Calculated properties

GGA-PBE run on Mg3Zn5O8 (P3m1), P3m1 order with 38% unlike pairs finished: calculated E_g^dir = 1.454 eV
PBE0 run on Sr2ScNbO6 (P4/mmm) finished: calculated E_g^dir = 2.875 eV
vdW-DF-cx run on TaSe2 (P63/mmc) (remark: doubtful: it includes the strain energy of another functional's geometry) finished: formation energy from the elements = -0.82 eV per atom
r²SCAN run on Ba3PbHf2O9 (P4/mmm) finished: cell volume per atom = 14.9 Å3/atom
PBE0 run on cubic boron monophosphide, +2.4% biaxial strain in the (110) plane, other dimensions held finished: calculated VBM–CBM gap = 2.51 eV; vs experiment: unstrained BP (F-43m): band gap = 2.1 eV
WC run on A-lanthanum(III) oxide finished: cell volume per atom = 16.0 Å3/atom; vs experiment: La2O3 (Ia-3): volume = 18.62 Å³/atom (diffraction)
GW (G₀W₀@PBE) run on 3C-SiC (F-43m), -1.2% uniaxial strain along [001] finished: calculated E_g^dir = 5.605 eV; vs experiment: unstrained SiC (3C, F-43m): smallest direct gap = 6.0 eV (298 K)
rev-vdW-DF2 run on SnMgO2 (P4/nmm) finished: cell volume per atom = 14.9 Å3/atom
PET-OMat-S (machine-learned potential) run on A15 V3Ge, -3% biaxial strain in the (001) plane finished: cell volume per atom = 13.1 Å3/atom; vs experiment: unstrained V3Ge (Pm-3n): volume = 13.61 Å³/atom (diffraction)
r²SCAN run on Li2TaNbO6 (Amm2) finished: calculated VBM–CBM gap = 3.79 eV
SevenNet-0 (machine-learned potential) run on TiO2 (titanium(IV) oxide) (P6222), -4.5% biaxial strain in the (11-20) plane, other dimensions held finished: energy relative to the unstrained structure = 41.69 meV per atom, average in-plane stress (tensile positive) = -7.811 GPa
GGA-PBEsol run on WMoO6 (P21), -1% biaxial strain in the (001) plane finished: unit cell dimension a = 3.862 Å, lattice parameter b = 7.525 Å, unit-cell edge length c = 7.638 Å, D_calc = 5.623 g/cm3, mean NN distance = 1.786 Å, minimum first-shell coordination distance d_min of O = 1.744 Å
GGA-PBE run on β-trisilicon tetranitride, started as P63 finished: relative energy vs. the P31c polymorph = -0.26 meV per atom
rigid-ion Morse (force field) run on Sr2TiSnO6 (Fm-3m), -1.6% uniaxial strain along [110] finished: energy relative to the unstrained structure = 2.536 meV per atom, uniaxial tensile stress (negative in compression) = -4.025 GPa
GGA-PBE run on ScY6Li (P-6m2) finished: electronic DOS in a window of about ±0.2 eV centered on the Fermi energy = 1.842 states/eV per atom, arithmetic mean of the Voigt and Reuss shear moduli = 15.83 GPa, Young's modulus (Voigt–Reuss–Hill average) = 41.65 GPa, elastic constant C11 = 64.26 GPa, elastic constant C12 = 29.45 GPa, elastic constant C13 = 19.93 GPa
GGA-PBEsol run on perovskite-type rubidium niobate (Amm2), +1% biaxial strain in the (001) plane finished: unit cell dimension a = 4.024 Å, lattice parameter b = 5.852 Å, unit-cell edge length c = 5.790 Å, D_calc = 5.514 g/cm3, mean NN distance = 2.083 Å, minimum first-shell coordination distance d_min of Nb = 1.867 Å; vs experiment: RbNbO3 (orthorhombic perovskite, Amm2): a = 3.994, b = 5.822, c = 5.865 Å (single crystal, 293 K, single-crystal XRD, on the paper's own axes)
PET-OMat-S (machine-learned potential) run on H2ZnO2, isolated sheet finished: lowest ω_opt(Γ) (< 0 if imaginary) = 202.5 1/cm
GGA-PBEsol run on Co6TaGeSi (P-6) (remark: doubtful) finished: total magnetic moment per atom = 0.40 Bohr magnetons per atom
MACE-MPA-0 (machine-learned potential) run on GaAlSe3 (R3c) (remark: without LO-TO splitting) finished: highest-frequency Γ mode without LO–TO splitting = 267 1/cm
GGA-PBE run on Zn2SeTe (P3m1) finished: hole effective mass (harmonic mean over directions) = 0.228 m₀
GGA-PBE run on In2WO6 (P42/mnm) finished: calculated E_g^dir = 1.481 eV
r²SCAN run on AgCu5Al2 (R-3m) finished: unit cell dimension a = 4.165 Å, unit-cell edge length c = 20.60 Å, D_calc = 7.719 g/cm3, mean NN distance = 2.490 Å
LDA run on ZrTiO4 (zirconium titanate) (Pc), -1.2% biaxial strain in the (010) plane finished: longest Zr bond length in the first coordination shell = 2.192 Å, strain perpendicular to the (010) plane = 1.333 %
GGA-PBE run on CrZn2Te3 (Imm2) finished: D_calc = 5.239 g/cm3, mean NN distance = 2.678 Å, unit cell dimension a = 4.330 Å, lattice parameter b = 13.21 Å, unit-cell edge length c = 6.269 Å, average nearest-neighbor distance at the 4-coordinate Cr site = 2.703 Å
GGA-PBEsol run on CdBr2 (cadmium dibromide), isolated sheet, on the lattice of CdCl2 finished: IP = 6.92 eV
rev-vdW-DF2 run on MoPI (P-6m2) finished: total magnetic moment per atom = 0.32 Bohr magnetons per atom
GGA-PBE run on Si3GeO8 (C2/m) finished: average nearest-neighbor distance at the 6-coordinate Si site = 1.805 Å
PW91 run on ScAlO3 (C2/c) finished: hole effective mass (harmonic mean over directions) = 0.945 m₀, relative energy vs. the R-3c polymorph = -0.10 meV per atom
MACE-MPA-0 (machine-learned potential) run on RuFe5Pt2 (Cmmm) finished: cell volume per atom = 13.3 Å3/atom
r²SCAN run on Fe (elemental iron) (Fm-3m) (remark: doubtful) finished: cell volume per atom = 9.9 Å3/atom; vs experiment: volume = 11.58 Å³/atom (diffraction)
PET-MAD-S 1.6 (machine-learned potential) run on Al3B3N5Sb (Cm) (remark: without LO-TO splitting) finished: highest-frequency Γ mode without LO–TO splitting = 1236 1/cm
GGA-PBE run on CoNi3Si4 (Pm), +1% uniaxial strain along [010] finished: unit cell dimension a = 5.173 Å, lattice parameter b = 3.287 Å, unit-cell edge length c = 5.696 Å, D_calc = 5.955 g/cm3, mean NN distance = 2.278 Å, minimum first-shell coordination distance d_min of Co = 2.263 Å